As measured, bulk Si3N4 (amorphous) has a band gap of 5.0 eV (approximate value). GGA-PBE predicts that the (0001) facet of β-silicon nitride (space group P6_3/m) (thickness t = 5.9 Å) has a theoretical VBM–CBM gap of 2.3 eV.

r²SCAN predicts that ZrV2CN2 (space group P3m1) has a theoretical VBM–CBM gap of 0.0 eV.

In experiments on Te (trigonal), the band gap is 0.33 eV (300 K, direct). PBE+D3 gives Te (tellurium) (space group Pm-3m) a theoretical VBM–CBM gap of 0.0 eV.

DFT-LDA predicts that a sheet of RhAsI (space group P3m1) (2 layers) has a theoretical VBM–CBM gap of 0.0 eV.

HSE06@PBE gives Sb2Se2Te (space group R3m) (remark: doubtful: the step to a band edge, which was taken from another method's bands, may not hold here) a theoretical VBM–CBM gap of 0.2 eV.

PBE0@PBE predicts that a two-dimensional (2D) nanosheet of CdSbSe3 (space group C2/m) (2L) (remark: doubtful: the cells may differ in a second way, such as a distortion that only some of them made, so their differences needn't come from the stated change) has a theoretical VBM–CBM gap of 1.5 eV.

RPBE predicts that Ga8P5N3 (space group I4/mmm) has a theoretical VBM–CBM gap of 0.0 eV.

vdW-DF2 gives the (11-20) facet of AlGaInN3 (space group P3m1) (thickness t = 8.1 Å) a theoretical VBM–CBM gap of 1.0 eV.

Measurements on Cd5ZnO6 (alloy, Fm-3m) find an optical gap of 2.88 eV (film, optical absorption). PBEsol+D3(BJ) predicts that Cd5ZnO6 (space group P31m) has a theoretical VBM–CBM gap of 0.0 eV.

vdW-DF-C09 predicts that GeSb2Se4 (space group R-3m) has a theoretical VBM–CBM gap of 0.0 eV.

r²SCAN gives the (11-20) surface of Cd2PCl (space group R3m) (8.6 Å film) a theoretical VBM–CBM gap of 1.3 eV.

GGA-PBEsol gives K4ZnPAs (space group Cm) a theoretical VBM–CBM gap of 0.9 eV.